Simulation summary

tellurobismuthite (Bi2Te3)
functional: r2SCAN, Reuss's bound, as under hydrostatic pressure
bulk modulus K: 13 GPa
observed: bulk modulus 28.1 GPa (powder, equation-of-state fit below 3.2 GPa)

monoclinic MnB4 [P21/c]
functional: BEEF-vdW
bulk modulus K: 271 GPa
observed: bulk modulus 254 GPa (monoclinic, Peierls-distorted, synchrotron powder X-ray diffraction in diamond anvil cell)

chalcopyrite GaCuTe2
functional: DFT (LDA)
bulk modulus K: 62 GPa
observed: bulk modulus 44 GPa (chalcopyrite)

Mg10Si3O14(OH)4 [Pnn2]
functional: PBE+D3
bulk modulus K: 145 GPa
observed: Mg10Si3O14(OH)4 (superhydrous phase B, Pnnm): bulk modulus 132 GPa (isothermal, P-V-T fit with K' fixed at 5.8, Au pressure scale, in situ X-ray diffraction)

orthorhombic NiSi [Pnma]
functional: RPBE
bulk modulus K: 157 GPa
observed: bulk modulus 165 GPa (powder, 300 K, synchrotron X-ray diffraction in a diamond anvil cell)

rock-salt AgBr [Fm-3m]
functional: vdW-DF2
bulk modulus K: 34 GPa
observed: bulk modulus 40.8 GPa (single crystal, 298 K, from single-crystal elastic constants)

gamma′-AlNi3
functional: vdW-DF-cx
bulk modulus K: 199 GPa
observed: bulk modulus 170 GPa

bütschliite K2CaC2O6
functional: vdW-DF-cx, Reuss's bound, as under hydrostatic pressure
bulk modulus K: 43 GPa
observed: bulk modulus 48.8 GPa (single crystal, 298 K, single-crystal synchrotron XRD in helium to 6 GPa)